Computed values

At the HSE06 level, Ag(Ir) in L12 TaIr₃ (1-in-24 replacement) shows an average DOS within approximately ±0.4 eV of the Fermi level of 0.266 states/eV per atom.
According to PBEsol, the (110) face of CoPdNi₂ in P4/mmm, No. 123 (d_slab = 9.1 Å) has a work function φ of 4.98 eV.
According to vdW-DF2, Mn(Ni) in LaNi₂Ag₃ in P6/mmm, No. 191 (1-in-12 replacement) (remark: doubtful: it includes the strain energy of another functional's geometry) has an energy of substitution of 0.49 eV.
According to r2SCAN, a neutral P vacancy (3-fold site) in CaAsP2 in P-1 (32-atom cell) has a mean outward NN displacement Δr around the defect of -0.195 Å and a maximum change in position of a host atom of 0.835 Å.
According to HSE06, the (11-20) surface of IrCo4Ag3 in P3m1 (6.7 Å film) has a magnetization M of 1.09 Bohr magnetons per atom.
According to PBEsol, a neutral Cr vacancy in Hf2CrRh in P4/mmm (32-atom cell, from the pure elements) has an E_form of 1.36 eV.
At the PBEsol level, the (100) face of CaAlSi in I4₁md, No. 109 (d_slab = 12.6 Å) shows a calculated bandgap of 0.00 eV. As measured, bulk CaAlSi (P-6m2) has a band gap of 0 eV (a metal, no gap).
According to MACE-MPA-0 (machine-learned potential), Zn substituting for In in In2GaAsSb2 in I-4m2 (1 in 10) has an energy of substitution of 0.03 eV.
At the HSE06 level, Ti₄Nb₄Mo₄Co₃Cu in P4̄3m, No. 215 shows a calculated bandgap of 0.00 eV.
At the PBEsol level, Sr₂IrZn in R3m, No. 160 shows a bulk modulus of 27 GPa.
According to r2SCAN, the (110) face of Fr₂Te₃ in Cmc2₁, No. 36 (d_slab = 20.8 Å) has a calculated bandgap of 0.95 eV.
According to r2SCAN, the (112̄0) face of RaPbTeO₆ in P312, No. 149 (d_slab = 5.5 Å) has an EA of 5.07 eV.
At the HSE12s level, a (110) film of Pt8Pd (about 12 Å thick ({100} on the underlying cubic axes), with Ni for the outermost Pt) (remark: doubtful) shows a work function φ of 3.47 eV.
According to PBEsol, MgCdHg₃Te₅ in Imm2, No. 44 has a softest optical mode frequency at q = 0 (negative if unstable) of 20.84 1/cm.
At the BEEF-vdW level, the (11-20) surface of MnPtAl in P63/mmc (8.6 Å film) shows a magnetization M of 1.21 Bohr magnetons per atom.
At the SOGGA level, Na(Ti) in D019 Ti₃In in P6₃/mmc, No. 194 (x_Na = 5.56%) shows an average DOS within approximately ±0.4 eV of the Fermi level of 1.305 states/eV per atom.
At the PBEsol level, MnPt₂Zn₈ in Immm, No. 71 (remark: not the ground state) shows an average volume per atom of 14.1 Å^3/atom.
According to PBEsol+U, Sb(Ti) in Ba₂ZrTiO₆ in P4mm, No. 99 (1-in-4 replacement) has a calculated largest gap near EF of 2.174 eV and a calculated energy of the lowest unoccupied state relative to the highest occupied state of 0.440 eV. When undoped Ba2ZrTiO6 (alloy, Pm-3m) is measured, the band gap is 3.3 eV (diffuse reflectance).
At the r2SCAN level, Ti(Sc) (site 2 of 2) in Sc₄In₂AlN₇ in C2/m, No. 12 (1-in-8 replacement) shows a lattice constant a of 13.85 Å, a cell length b of 3.144 Å, a c lattice constant of 7.764 Å, an average distance from the impurity site to the 6 nearest atoms of 2.157 Å and a relative change in volume per atom of -1.084 %.
According to PBEsol, the (110) face of Ra₂CaWO₆ in Fm3̄m, No. 225 (d_slab = 12.0 Å) (remark: doubtful: the cell isn't fully relaxed) has an EA of 2.44 eV.
According to LDA, the (110) surface of MgY2Sc in P4/mmm (12.4 Å film) has an average DOS within approximately ±0.2 eV of the Fermi level of 1.837 states/eV per atom.
According to PBEsol+D3, Cs₂LaAgI₆ in P3̄m1, No. 164 has a conduction-band effective mass of 0.61 m0.
According to PBEsol, Sc₂Zn₂Sn in P4/mbm, No. 127 has a GH of 55.11 GPa, an isotropic Young's modulus in the Voigt–Reuss–Hill (VRH) scheme of 135.9 GPa, a single-crystal elastic constant C11 of 164.0 GPa, a single-crystal elastic constant C12 of 51.54 GPa, a single-crystal elastic constant C13 of 53.50 GPa and a single-crystal elastic constant C33 of 123.2 GPa.
According to MS1, the (100) surface of Sc3Pd2 in P4/mbm (10.9 Å film) has an average DOS within approximately ±0.2 eV of the Fermi level of 0.980 states/eV per atom.